With r²SCAN+rVV10, we obtain for Hf2Ba3S7 (I4/mmm) a computed direct band gap with SOC of 1.23 eV.
With r2SCAN, we obtain for AuPd6Ti (P4/mmm) an avg. Bader vol. (Ti) of 9.6 Å³, an avg. Bader vol. (Pd) of 15.7 Å³ and an avg. Bader vol. (Au) of 17.3 Å³.
Calculations on Cr3MnMg2S8 (R-3m) with r2SCAN yield a formation enthalpy of -1.2 eV/atom.
Calculations on Y6PtS5 (C2/m) with r2SCAN yield an Y 4d partial density of states at the Fermi level per eV per Y atom of 0.41, a Pt 5d partial density of states at the Fermi level per eV per Pt atom of 0.066 and a S 3p partial density of states at the Fermi level per eV per S atom of 0.045.
Calculations on Pb8InK3Rb2 (R-3m) with r²SCAN shifted to the HSE06 gap+SOC yield a n_∞ of 5.47, a clamped-ion dielectric permittivity ε(∞) of 30.0, an index of refraction at 589 nm of 2.77, an optical birefringence (λ → ∞) of 1.551, a Δn at 589 nm of 1.372 and a photon energy hν at the 1 per micron onset of direct absorption of 0.42 eV.
With r2SCAN, we obtain for Rh9NbTa2 (P4/mmm) an interband ε_2 at 3 eV of 41 and an interband ε_2 at 5 eV of 9.8.
Calculations on Y2PdCuAl4 (Amm2) with r2SCAN yield a computed VBM–CBM gap of 0.0 eV.
Calculations on VS2 (R-3m) with HSE06 yield a computed direct band gap of 0.88 eV.
Calculations on MnSb2O4 (P42/mbc) with r²SCAN+U yield an in-plane (ab) electron effective mass of 1.1 mₑ and an electron effective mass along the c axis of 1.3 mₑ.
Calculations on CuAgK2F6 (Fm-3m) with r2SCAN yield a d_NN(Cu–F) of 1.92 Å, a d_NN(Ag–F) of 2.26 Å and a d_NN(K–F) of 2.96 Å.
With r²SCAN+rVV10, we obtain for ZnSb (Imm2) an interband ε_2 at 3 eV of 10 and an interband ε_2 at 5 eV of 7.4.
Calculations on Ag2TeSe2 (C2/m) with r²SCAN+rVV10 yield a 46 component of the elastic stiffness tensor in Voigt notation of -10.1 GPa.
With r2SCAN, we obtain for pyrite-type MnSe2 a modulus of rigidity of 32.4 GPa, a modulus of elasticity in tension of 81.6 GPa, a Poisson ratio (ν) of 0.26, a density of 5.38 g/cm3, a bulk modulus of elasticity of 56.3 GPa and a universal anisotropy of 0.00. Experimentally, MnSe2 (Pa-3) has a bulk modulus of 56.1 GPa (powder, synchrotron X-ray diffraction in a diamond-anvil cell).
With r2SCAN, we obtain for Cu2PrGe2 (I4/mmm) a modulus of rigidity of 60.8 GPa, a modulus of elasticity in tension of 153 GPa, a Poisson ratio (ν) of 0.26, a density of 7.77 g/cm3, a bulk modulus of elasticity of 106 GPa and a universal anisotropy of 0.16.
Calculations on AgFrF4 (Immm) with r²SCAN+SOC yield a valence-band spin splitting of 0.00 meV, a valence-band linear Rashba/Dresselhaus spin-splitting coefficient of 0.00 eV Å, a conduction band spin-splitting energy of 0.00 meV and a spin-splitting coefficient α for conduction electrons of 0.00 eV Å.
Calculations on Rh6NiFe (P4/mmm) with r2SCAN yield an average Bader charge of Fe of 0.78 e, an average Bader charge of Ni of 0.29 e and an average Bader charge of Rh of -0.18 e.